{"formula": "PdTa2S3Te3", "case": "2D slab", "xc": "GGA-PBEsol", "remark": "doubtful", "work function [eV]": 5.07}
{"formula": "ferroelectric lithium niobate", "experiment": "band gap = 3.9 eV", "xc": "HSE06@PBE", "computed E_gap [eV]": 5.46}
{"formula": "BiSb5Te9", "sg": "Cm", "case": "2D slab, 2 monolayers", "xc": "PBE+D3(BJ)", "cleavage energy [J/m^2]": 0.46}
{"formula": "Pb3C2Ge", "sg": "P3m1", "case": "(11-20) surface, 5.9 Å film", "xc": "WC", "ionization energy [eV]": 4.03}
{"formula": "Li3TlTe3", "sg": "Pm-3m", "case": "Cd substituting for Tl, 1 in 4", "xc": "MACE-MPA-0 (machine-learned potential)", "energy of substitution [eV]": -0.31}
{"formula": "In2Ga3P3As2", "sg": "Cm", "case": "neutral vacant P site (Va_P) (next to 1 Ga and 3 In), relative to the pure elements, supercell of 30 atoms", "xc": "r²SCAN", "remark": "doubtful: it includes the strain energy of another functional's geometry", "defect formation energy [eV]": 3.05}
{"formula": "CoPtNi2Si4(100) surface", "sg": "P2_1/m", "case": "7.7-Å-thick slab", "xc": "optB86b-vdW", "density of states within about 0.2 eV of the Fermi energy [states/eV per atom]": 0.452}
{"formula": "PdCrSb2(10-10) surface", "sg": "P-3m1", "case": "10.6-Å-thick slab", "xc": "GGA-PBEsol", "mean nearest-neighbour (NN) spacing [Å]": 2.687, "slab thickness d between the centres of the outermost atoms [Å]": 9.225, "shortest interatomic contact [Å]": 2.653}
{"formula": "rocksalt lithium chloride(110) surface", "case": "3.6-Å-thick slab", "xc": "HSE", "conduction band minimum below the vacuum level [eV]": 1.54}
{"formula": "ordered Sc0.75In0.25N", "sg": "P-43m", "xc": "PBE+D2", "remark": "doubtful: it includes the strain energy of another functional's geometry", "formation energy referenced to the F-43m phases of ScN and InN [meV/atom]": 9.788}
{"formula": "ordered ZnS0.75Se0.25", "sg": "P3m1", "case": "neutral vacant Zn site (Va_Zn) (site 4 of 4), relative to the pure elements, supercell of 32 atoms", "xc": "PBEsol+D3(BJ)", "remark": "doubtful: it includes the strain energy of another functional's geometry", "defect formation energy [eV]": 3.76}
{"formula": "MgCeLuGe2", "sg": "Cmmm", "case": "Ge-site Si (Si_Ge) (next to 4 Ce, 1 Ge, 2 Lu and 2 Mg), Si doping level: 25%", "xc": "GGA-PBE", "density of states within about 0.4 eV of the Fermi energy [states/eV per atom]": 1.232, "spin polarization near the Fermi level [%]": 44.28, "total magnetic moment per cell [μ_B]": 1.027, "highest spin magnetic moment among all atomic sites [μ_B]": 0.443}
{"formula": "corundum-type indium oxide", "case": "neutral vacant O site (Va_O), O-rich environment, 40 atoms per supercell", "xc": "r²SCAN", "defect formation energy [eV]": 4.21}
{"formula": "ordered W0.5Mo0.5Se2", "sg": "Pmma", "case": "neutral Mo-on-Se antisite (Mo_Se) (next to 2 Mo and 1 W), 24 atoms per supercell", "xc": "rVV10", "mean outward relaxation of the nearest neighbours around the defect [Å]": -0.066, "largest host-atom relaxation distance [Å]": 0.072}
{"formula": "HfMoN2(11-20) surface", "sg": "P-6m2", "case": "5.4-Å-thick slab", "xc": "GGA-PBEsol", "surface energy per unit area [J/m^2]": 1.19}
{"formula": "cubic perovskite barium zirconate", "case": "Zr-site Ga (Ga_Zr), sublattice concentration 1/8", "experiment": "undoped BaZrO3 (cubic perovskite, Pm-3m): band gap = 4.8 eV (powder, UV-visible spectroscopy)", "xc": "GGA-PBE", "computed largest gap near EF [eV]": 3.392, "computed energy gap between occupied and unoccupied states [eV]": 0.000}
{"formula": "zinc-blende AlP", "sg": "F-43m", "case": "(110) surface, 7.8 Å film", "xc": "r²SCAN+rVV10", "surface energy per unit area [J/m^2]": 1.16}
{"formula": "titanium dioxide(010) surface", "sg": "Pnma", "case": "3.8-Å-thick slab", "experiment": "TiO2 (phase not stated): electron affinity = 4.1 eV (from conduction band minimum versus vacuum)", "xc": "RPBE", "conduction band minimum below the vacuum level [eV]": 4.08}
{"formula": "Mo3Ru3Co(11-20) surface", "sg": "R3m", "case": "5.4-Å-thick slab", "xc": "GGA-PBEsol", "density of states within about 0.2 eV of the Fermi energy [states/eV per atom]": 1.243, "spin polarization near the Fermi level [%]": -10.39, "highest spin magnetic moment among all atomic sites [μ_B]": 0.959}
{"formula": "WMoCuAl5", "sg": "P4/mmm", "xc": "GGA-PBEsol", "density of states within about 0.4 eV of the Fermi energy [states/eV per atom]": 0.162}
{"formula": "zinc-blende ZnSe", "sg": "F-43m", "case": "(110) surface, 4.0 Å film", "experiment": "bulk ZnSe (zincblende, F-43m): band gap = 2.82 eV (direct)", "xc": "HSE06@PBE", "computed smallest direct gap [eV]": 3.413}
{"formula": "ordered Cd0.5Zn0.5S(11-20) surface", "sg": "P3m1", "case": "3.9-Å-thick slab", "xc": "PET-OMAD-S (machine-learned potential)", "surface energy per unit area [J/m^2]": 0.33}
{"formula": "Nb2WVO8", "sg": "P2/m", "xc": "LDA", "density of states within about 0.4 eV of the Fermi energy [states/eV per atom]": 0.508, "spin polarization near the Fermi level [%]": 21.47, "highest spin magnetic moment among all atomic sites [μ_B]": 0.989}
{"formula": "Heusler LiAg2Sn", "sg": "Fm-3m", "case": "Hf substituting for Sn, 1 in 8", "xc": "PET-MAD-S 1.6 (machine-learned potential)", "energy of substitution [eV]": 1.70}
{"formula": "HfTe2", "sg": "P-3m1", "case": "neutral Te vacancy, 27-atom cell", "xc": "LDA", "density of states within about 0.4 eV of the Fermi energy [states/eV per atom]": 0.371}
{"formula": "ordered BeSe0.75S0.25", "sg": "P-43m", "xc": "GGA-PBE", "V/N [Å^3/atom]": 16.6}
{"formula": "Ti2CN(11-20) surface", "sg": "R-3m", "case": "7.5-Å-thick slab", "xc": "PET-MAD-S 1.6 (machine-learned potential)", "surface energy per unit area [J/m^2]": 3.59}
{"formula": "YCoGa5", "sg": "P4/mmm", "case": "Co-site Ni (Ni_Co), sublattice concentration 1/4", "xc": "GGA-PBE", "lattice parameter a [Å]": 4.241, "lattice parameter c [Å]": 6.836, "average distance from the dopant site to its 8 nearest neighbors [Å]": 2.504, "relative change in mean atomic volume [%]": 0.491}
{"formula": "TlInGeCl3I3", "sg": "R3m", "xc": "PET-OMat-S (machine-learned potential)", "max. Γ phonon freq. (computed cell) [cm⁻¹]": 272.5}
{"formula": "Zn3S2Se", "sg": "P3m1", "xc": "PBE+D3", "V/N [Å^3/atom]": 20.6}
{"formula": "GeSi4C", "sg": "P3m1", "case": "neutral Si-on-C antisite (Si_C), relative to the pure elements, supercell of 24 atoms", "xc": "GGA-PBE", "defect formation energy [eV]": -1.82}
{"formula": "GdScSi2(010) surface", "sg": "Amm2", "case": "8.3-Å-thick slab", "xc": "r²SCAN", "computed E_gap [eV]": 0.00}